With MS2, we obtain for CaBi2 (space group Cmcm, #63) a unit-cell edge length a of 4.757 Å, a b of 16.885 Å and a lattice parameter c of 4.506 Å. In experiments on it, a = 4.721, c = 4.619 Å (ZrSi2-type orthorhombic, 273 K, Cmcm setting, powder X-ray diffraction, on the paper's own axes).